Computed values

ZrCuSiAs (P4/nmm); DFT-r2SCAN; volume: 16.2 Å³/atom
2H-strontium nickelate; r2SCAN+rVV10; volume: 11.7 Å³/atom
HfPdCuIn (F-43m); PET-OMAD-S (machine-learned potential); volume: 16.6 Å³/atom
Hf<sub>2</sub>Ag<sub>5</sub>Au<sub>3</sub> (Amm2); PET-MAD-S 1.6 (machine-learned potential); volume: 18.2 Å³/atom
ScAgZn<sub>2</sub> (F-43m); DFT-r2SCAN; volume: 16.6 Å³/atom
CrFe<sub>2</sub>Ni<sub>5</sub> (I4/mmm); PET-OMat-S (machine-learned potential); volume: 11.2 Å³/atom
lanthanum antimonide (LaSb) (P4/mmm); DFT-r2SCAN; volume: 30.5 Å³/atom [experiment: LaSb (Fm-3m): volume = 33.93 Å³/atom (diffraction)]
RuRh<sub>2</sub> (I4/mmm); PET-OMAD-S (machine-learned potential); volume: 13.4 Å³/atom
ScFeAl2 (P4/mmm); DFT-r2SCAN; volume: 15.9 Å³/atom
Au<sub>3</sub>Ag<sub>2</sub> (I4/mmm); PET-OMat-S (machine-learned potential); volume: 17.8 Å³/atom
SrCaB<sub>4</sub>C<sub>4</sub> (I422); PET-OMat-S (machine-learned potential); volume: 11.4 Å³/atom
Cu<sub>2</sub>TaNb<sub>3</sub>Sb<sub>6</sub> (Fmm2); PET-OMAD-S (machine-learned potential); volume: 19.3 Å³/atom
Zr10Ga2CdIn3 (Fmm2); DFT-PBEsol; volume: 20.8 Å³/atom
Pd4Au4Bi (I4/mmm); DFT-PBEsol; volume: 16.7 Å³/atom
ordered Ta<sub>0.875</sub>Nb<sub>0.125</sub>N (P-6m2); r2SCAN+D3(BJ)+SOC; volume: 10.5 Å³/atom
MgHgZn<sub>2</sub>Se<sub>4</sub> (Cm); DFT-PBEsol; volume: 24.8 Å³/atom